Computed values

## YNbN2 [R-3m, no. 166]
PBEsol results
bulk modulus B: 248 GPa

## RbZn2BO3Br2 [R32, no. 155]
r²SCAN results
theoretical band gap E_g: 4.3 eV
observed: optical gap = 5.79 eV (UV absorption edge)

## GeSb4Se7 [P-3m1, no. 164], +4.5% shear, axes [1-100] and [0001]
r²SCAN+rVV10 results
remark: without LO-TO splitting
maximum zone-center phonon frequency (no LO-TO splitting): 212 1/cm

## NaLi2Sb [Fm-3m, no. 225]
r²SCAN results
formation enthalpy: -0.7 eV/atom

## MgCdZn3S5 [R3m, no. 160], uniaxial strain ε = +2% along [1-100]
LDA results
theoretical minimum direct band gap: 1.398 eV

## NaAlSe2 [C2/c, no. 15], (001)-plane biaxial strain: +1.6%
HSE06 results
theoretical band gap E_g: 3.6 eV

## Pb2SeTe [Pmm2, no. 25], uniaxial strain ε = +2.4% along [010]
HISS results
cell volume per atom: 33 Å³ per atom

## CaZnGe2 [R-3m]
r²SCAN results
c-axis resistivity scaling figure of merit (ρ_0λ): 30.60 10⁻¹⁶ Ω m²

## Cu3Zn [P-6m2]
HSE06 results
theoretical band gap E_g: 0.0 eV

## TlCu3S2 [C2/m, no. 12]
PBEsol results
theoretical band gap E_g: 0.3 eV

## CdZn3S3Te [P3m1, no. 156], pressurized to 1 GPa
HSE06 results
relative volume change: -1.573 %

## Ti3ReAu2 [P4/mmm, no. 123]
r²SCAN results
net magnetization: 0.2 μ_B/atom

## Ti2GaN [R3m, no. 160]
SevenNet-l3i5 (machine-learned potential) results
G_Hill: 62.34 GPa
VRH-averaged elastic modulus E: 164.5 GPa
C11: 232.1 GPa
C12: 104.1 GPa
C13: 104.4 GPa
C33: 278.9 GPa

## AgZnVO4 [I-4, no. 82], (100)-plane biaxial strain: +1.6%
SevenNet-0 (machine-learned potential) results
lowest optical-branch frequency at the BZ center (negative for an imaginary mode): 51.27 1/cm

## In2Ga5N4As3 [Cm, no. 8]
LDA results
DOS near E_F (about ±0.4 eV): 0.079 states/eV per atom

## Zr2Bi [I4/mmm, no. 139], at the lattice parameters of Ti2Bi
r²SCAN results
lowest optical-branch frequency at the BZ center (negative for an imaginary mode): 62.54 1/cm

## Sr2CdI6 [P-31m, no. 162]
PET-OMat-S+D3(BJ) (machine-learned potential) results
bulk modulus B: 13 GPa

## Mg3PCl3 [Pm]
PBEsol results
cell volume per atom: 27 Å³ per atom

## Bi2Se2IBr [Pm], +0.8% uniaxial strain along [001]
LDA results
remark: without LO-TO splitting
maximum zone-center phonon frequency (no LO-TO splitting): 180 1/cm

## In2GaSbAs2 [I-4m2, no. 119]
HSE06 results
remark: doubtful: the gap is so narrow that the bands may be inverted
direction-averaged hole mass m_h (harmonic mean): 0.046 m_e

## cubic Ca2Sn [Fm-3m]
PBEsol results
cell volume per atom: 35 Å³ per atom

## Cs2Hg3Zr2S8 [P-1, no. 2]
PBEsol results
remark: without LO-TO splitting
maximum zone-center phonon frequency (no LO-TO splitting): 386 1/cm

## Cd2Zn6S5Se3 [P3m1, no. 156]
AM05 results
direction-averaged hole mass m_h (harmonic mean): 0.395 m_e

## infinite-layer CaCuO2
LDA results
DOS near E_F (about ±0.2 eV): 0.170 states/eV per atom
average Fermi velocity: 6.810 10⁵ m/s

## Mg6ZnS2Se5 [R3m, no. 160]
r²SCAN results
formation enthalpy: -1.4 eV/atom

## Al2BP2As [P3m1, no. 156], (0001)-plane biaxial strain: -0.5%
TASK results
theoretical band gap E_g: 1.8 eV

## RuAl5 [Pmmm, no. 47]
PBEsol results
bulk modulus B: 124 GPa

## aluminum nitride [Fm-3m, no. 225], (001)-plane biaxial strain: -1.2%
r²SCAN+D3(BJ)-ATM results
lowest optical-branch frequency at the BZ center (negative for an imaginary mode): 427.7 1/cm
mean electronic dielectric constant ε_∞: 4.693
orientationally averaged refractive index in the long-wavelength limit: 2.166
birefringence (n_e − n_o): 0.023
observed: unstrained AlN (P63mc): electronic permittivity = 4.6, refractive index = 2.11 (at 1550 nm, 300 K)

## SnGe2C [R3m, no. 160]
PET-OMAD-S (machine-learned potential) results
formation enthalpy: 0.4 eV/atom

## Mo2AlSb3 [P-4m2, no. 115], at the lattice parameters of Nb2AlSb3
optB86b-vdW+SOC results
DOS near E_F (about ±0.2 eV): 0.884 states/eV per atom

## GeBi2Te4 [R-3m], +1.5% uniaxial strain along [1-100]
r²SCAN+rVV10 results
mean transverse strain ε_trans: -0.448 %

## Cu2SnSb [R-3m, no. 166]
BEEF-vdW results
lowest optical-branch frequency at the BZ center (negative for an imaginary mode): 81.03 1/cm